Computed values

α-quartz SiO2 [P3121], (0001) surface, 7.4 Å film
functional: PBE
computed direct band gap: 3.517 eV
experiment: bulk SiO2 (P42/mnm): optical gap 8.75 eV (single crystal, 290 K, optical absorption threshold)

AlInN2 [R3m, #160], (11-20) surface, 4.9 Å film
functional: HSE06@PBE
computed direct band gap: 1.696 eV
experiment: Al0.5In0.5N (alloy, wurtzite, P63mc): optical gap 2.56 eV (film, sputtered on sapphire, degenerate n-type 10^20-10^21 cm-3, Burstein-Moss shifted)

Al3GaO6 [R-3, #148], (11-20) surface, 7.3 Å film
functional: PBEsol
computed direct band gap: 3.039 eV
experiment: Al3GaO6 (alloy, R-3c): band gap 7.88 eV (film, XPS energy-loss onset)

tungsten dioxide [P63/mmc, #194], nanosheet, 4 layers
functional: GLLB-SC
computed direct band gap: 2.046 eV

2H-tin disulfide, nanosheet, 4 layers
functional: HSE06
computed direct band gap: 2.508 eV
experiment: bulk SnS2 (P-3m1): smallest direct gap 2.88 eV (optical measurement)

SeTeW [P63mc, #186], nanosheet, 2 layers
functional: r²SCAN+D3(BJ)
computed direct band gap: 0.831 eV

fluorite-type barium fluoride, (1 1 1) surface, 14.5 Å film
functional: HSE06
computed direct band gap: 7.783 eV
experiment: bulk BaF2 (Fm-3m): smallest direct gap 11.0 eV (far-UV reflectance)

Br4TlY [Cmmm, #65], (0 1 0) surface, 5.2 Å film
functional: HSE06@PBE
computed direct band gap: 4.662 eV